DFT results

Compound, Symmetry, Case, Method, Remark, Result, measured
Pb2HfZrO6, P4/mmm, on the lattice of Pb2HfTiO6, r2SCAN, -, mean distance to the closest neighbouring atom 2.181 Å; ⟨d⟩ from the Zr site to its 6 NNs 2.023 Å, -
orthorhombic RhCo11, "Pmm2, #25", pressure: 5 GPa, PBEsol, -, d_max from Co to its first coordination shell 2.507 Å; volume change -1.994 %, -
rhombohedral In5PAs3Sb, "R3m, #160", -, r2SCAN, -, volume 29.2 Å³/atom, -
monoclinic GeSi5N8, "Pm, #6", "(001) biaxial strain, ε = -1.6%", GFN1-xTB (tight binding), -, elastic strain energy 5.984 meV/atom; average in-plane stress (σ_xx + σ_yy)/2 (tensile > 0) -5.272 GPa, -
tetragonal Pb2Zr2Ni3O8, "I4/mmm, #139", -, MACE-MPA-0 (machine-learned potential), doubtful: it relaxed to a cell whose proportions differ from the given one's by over 8%, volume 16.0 Å³/atom, -
rhombohedral Bi3Sb, "R3m, #160", -, PET-OMAD-S (machine-learned potential), -, frequency of the lowest Γ-point optical mode (negative values denote imaginary frequencies) 49.36 cm⁻¹, -
trigonal CSi3O8, "P3, #143", -, r2SCAN, -, crystallographic density D_x 2.357 g cm⁻³; mean distance to the closest neighbouring atom 1.509 Å; lattice parameter along the a axis 4.699 Å; unit-cell edge length c 8.265 Å; ⟨d⟩ from the C site to its 4 NNs 1.384 Å, -
rock-salt InN, Fm-3m, -, PET-MAD-S 1.6 (machine-learned potential), without LO-TO splitting, highest Γ-point phonon frequency 285 cm⁻¹, "InN (F-43m): highest zone-centre phonon = 457 cm⁻¹ (film, Raman scattering)"
tetragonal BaTiO3, P4mm, +0.8% uniaxial strain along [001], rigid-ion Morse (force field), doubtful, elastic strain energy 0.340 meV/atom; applied uniaxial stress (σ > 0 for tension) 1.026 GPa, -
cubic TaNbCo4, "F-43m, #216", -, PET-OMat-S (machine-learned potential), -, frequency of the lowest Γ-point optical mode (negative values denote imaginary frequencies) 24.81 cm⁻¹, -
cotunnite-type calcium fluoride, -, -, PBE, -, low-frequency dielectric constant 13.1, "CaF2 (fluorite, Fm-3m): static permittivity = 6.76 (at 1 MHz)"
GaAlAsBi, R3m, +1% biaxial strain in the (11-20) plane, PET-OMAD-S (machine-learned potential), -, elastic strain energy 1.617 meV/atom; average in-plane stress (σ_xx + σ_yy)/2 (tensile > 0) 0.923 GPa, -